First-principles data

- cubic TiTaRe2 (space group Fm-3m), (331) surface: r²SCAN surface energy per unit area 3.5 J/m²
- double perovskite Ba2CaTeO6: HSE volume 15 Å3/atom
- monoclinic InGaBr3 (space group P21/c): HSE valence band complexity factor Nv*K* from HSE06 3.0, HSE06 hole effective mass along the lightest direction 0.99 m_0, largest principal hole effective mass (HSE06) 5.49 m_0, minimum vertical separation between the two highest valence bands near the VBM (HSE06) 0.00 eV, assured HSE06 complexity factor for holes 3.0, assured m*_DOS,h (HSE06) 3.01 m_0
- rhombohedral MgZrO3 (space group R-3), (0001) surface: r²SCAN ionization potential 6.1 eV
- rhombohedral Mg2MnWO6 (space group R3): r²SCAN+U surface V_O formation energy 4.69 eV
- monoclinic MnVO4 (space group C2/c), (11-2) surface, on: cation: r²SCAN+U E_ads(H2O) on a metal or metalloid ion -0.79 eV, E_ads(NH3) on a metal or metalloid ion -1.03 eV, adsorption energy difference (H2O minus NH3) at a metal or metalloid cation site 0.24 eV
- rhombohedral ZnSiF6 (space group R-3): a hybrid's calculation of manganese's light (HSE06 ΔSCF on r²SCAN+U's structure, scaled to measurement) Mn²⁺ emission energy 2.323 eV
- orthorhombic W2NiB2 (space group Immm), (112) surface: RPBE E_ads(O) from RPBE -1.05 eV
- tetragonal Ag4AuZn4 (space group I4/mmm): r²SCAN bulk modulus K 110 GPa
- orthorhombic CuGaTeS (space group I212121): r²SCAN+rVV10 mass per unit volume 5.42 g/cc, formation energy ΔEcp relative to the most competing phases 64 meV/atom, cohesive energy of the solid 3.64 eV atom⁻¹
- monoclinic LuYO2(O2) (space group Cm): HSE computed minimum vertical gap between the valence and conduction bands 5.93 eV
- monoclinic Sr7GeNb16O32 (space group Cm): r²SCANh E_f -2.8 eV atom⁻¹
- Ca2AlNbO6 (space group Fm-3m): G₀W₀@r²SCAN computed Eg^QP (G₀W₀) 5.19 eV
- β-NaVO3, (100) surface: r²SCAN (remark: the crystal distorts in a learned potential) electron affinity at the semilocal level 3.63 eV, depth of the valence band maximum below the vacuum level in semilocal DFT 7.00 eV
- orthorhombic BaAu (space group Pnma), (102) surface: r²SCAN work function 2.4 eV
- Pb4SnTe5 (space group R-3m): HSE06 with spin-orbit coupling computed band gap Eg 0.1 eV [measured: Pb0.8Sn0.2Te (alloy, Fm-3m): band gap 0.21 eV (300 K, p-type, near-surface region, from extrapolation of capacitance curve, electrolyte capacitance-voltage)]
- hexagonal La5Sb3 (space group P63/mcm), (0001) surface: r²SCAN (remark: on the LaSb side of (0001), O next to La, H to La and Sb) Ea(H2O* dissociation, r2SCAN) 0.17 eV, r2SCAN transition-state energy for H2O dissociation -0.643 eV
- K2Pb2O3 (space group I213), (100) surface: r²SCAN surface energy per unit area 0.5 J/m²
- orthorhombic Ba4Sb4Se11 (space group Pnnm): the study of doping limits (r²SCAN+rVV10, against HSE06's band edges) EC − EF at the n-type doping limit 0.472 eV
- hexagonal CaNi6Ge4 (space group P-6m2): r²SCAN mean energy for a set of vacant lattice sites 1.15 eV
- orthorhombic W5Al (space group Cmmm): r²SCAN E_f 0.0 eV atom⁻¹
- monoclinic Gd(CN2)Cl (space group P21/m): an estimate of Ce³⁺'s light (r²SCAN+U ΔSCF and a learned potential's force constants, scaled to measurement) estimated Eem (Ce³⁺, 5d→4f) 3.07 eV
- orthorhombic Cs2CoO3 (space group Cmce): r²SCAN bulk modulus K 31 GPa
- orthorhombic Ti2VO5 (space group Cmcm): r²SCAN+U maximum atomic magnetic moment μ_max 1.80 μB, μ0M 0.38 T, abs((N_↑ − N_↓)/(N_↑ + N_↓)) at EF 100 %, FM stabilisation energy against the most favourable competing order 26 meV per magnetic atom
- tetragonal Mo3Si4 (space group I4/mmm), interstitial F: r²SCAN single-atom fluorine binding energy in the host -1.22 eV, partial atomic volume of a single added F atom 15.3 Å3, change in total magnetization of the cell upon insertion of one F atom 0.00 μB
- orthorhombic Ti3MoC3 (space group Cmcm), isolated Cl solute atom: r²SCAN ΔH_sol(Cl on C site) 0.41 eV, C-site substitutional solution enthalpy of Cl at solute saturation 2.93 eV, ΔV per Cl-for-C substitution 10.9 Å3
- tetragonal SrCuSeF (space group P4/nmm): HSE06 with spin-orbit coupling where it matters, at 300 K valence-band DOS effective mass md* from HSE06 1.65 m_0
- Sr10Fe10O27 (space group Pmm2): r²SCAN bulk modulus K 145 GPa
- monoclinic Sr5Si2N6 (space group C2/c), (11-1) surface: r²SCAN surface energy per unit area 0.9 J/m²
- trigonal K2Al2Sb2O7 (space group P-3m1): HSE computed band gap Eg 4.5 eV
- monoclinic Sr2GeO4 (space group P21/c): HSE volume 15 Å3/atom
- tetragonal PtCu2 (space group I41/amd): r²SCAN+rVV10 shear modulus of elasticity 64 GPa, Young's modulus E 175 GPa